## germania [Pa-3]
GGA-PBEsol results
volume: 8.7 Å³ per atom
lab value: GeO2 (P42/mnm): volume = 9.23 Å³/atom (diffraction)

## CoRu [P-3m1]
PET-OMat-S (machine-learned potential) results
volume: 12.6 Å³ per atom

## ordered TiTa₀.₅Nb₀.₅RuAl₅ [I4/mmm]
GGA-PBEsol results
volume: 15.2 Å³ per atom

## hexagonal InGaO₃
GGA-PBEsol results
volume: 11.5 Å³ per atom
lab value: volume = 11.42 Å³/atom (diffraction)

## C6H4F4Br2P2 [P-1]
r2SCAN+D3(BJ) results
volume: 15.6 Å³ per atom

## SrMg₂Ag₂ [I4/mmm]
HSE06 results
volume: 25.5 Å³ per atom

## nickel monosilicide [Pmmn]
GGA-PBEsol results
volume: 11.3 Å³ per atom
lab value: NiSi (Pnma): volume = 12.15 Å³/atom (diffraction)

## CuAl₃P₂Te₂ [P-4m2]
MACE-MPA-0 (machine-learned potential) results
volume: 24.2 Å³ per atom

## IrPtRh₄Ni₂Al₈ [Imm2]
MACE-MPA-0 (machine-learned potential) results
volume: 13.4 Å³ per atom

## Cl [Pbca], at 4 GPa
r2SCAN+rVV10 results
volume: 21.7 Å³ per atom
lab value: Cl (Cmce) at ambient pressure: volume = 28.86 Å³/atom (113 K, diffraction)

## K₄WO₅ [I4], -1% biaxial strain parallel to (110)
r²SCAN results
volume: 17.3 Å³ per atom

## α-cristobalite SiO2 [P41212]
MACE-MPA-0+D3(BJ) (machine-learned potential) results
volume: 14.0 Å³ per atom
lab value: volume = 14.35 Å³/atom (diffraction)

## Na₂LiNiH₆ [Fm-3m]
r²SCAN results
volume: 8.9 Å³ per atom

## Ga₂AlB₂As₅ [R3m]
PET-MAD-S 1.6 (machine-learned potential) results
volume: 19.0 Å³ per atom

## Y4Ir3Au [P4/mmm], at 1.5 GPa
r2SCAN-L results
volume: 20.6 Å³ per atom

## Fe3Sn4 [C2/m], at 1.5 GPa
r²SCAN results
volume: 18.7 Å³ per atom

## CrNiSi [Pnma], magnetic ordering: 90° spiral
GGA-PBEsol results
volume: 11.4 Å³ per atom

## CAuClSe [Cmcm], -1.5% biaxial strain parallel to (010)
rVV10 results
volume: 25.3 Å³ per atom

## Ta₅Ti₃ [Im-3m]
r2SCAN-L results
volume: 17.7 Å³ per atom

## Fe₂Co₅Ni [I4/mmm], uniaxial [001] strain of -1%
r²SCAN results
volume: 11.0 Å³ per atom

## lead tetrafluoride [C2/c]
r2SCAN+D3(BJ) results
remark: doubtful: two programs disagree under rev-vdW-DF2
volume: 12.2 Å³ per atom
lab value: PbF4 (I4/mmm): volume = 14.48 Å³/atom (diffraction)

## Hf3Ti3Ir2 [R32]
HSE06 results
volume: 17.5 Å³ per atom

## HgSbAs [P3m1]
LDA results
volume: 23.9 Å³ per atom

## CO2 [R-3c], at 3 GPa
LDA results
volume: 10.7 Å³ per atom
lab value: CO2 (Pa-3) at ambient pressure: volume = 14.82 Å³/atom (150 K, diffraction)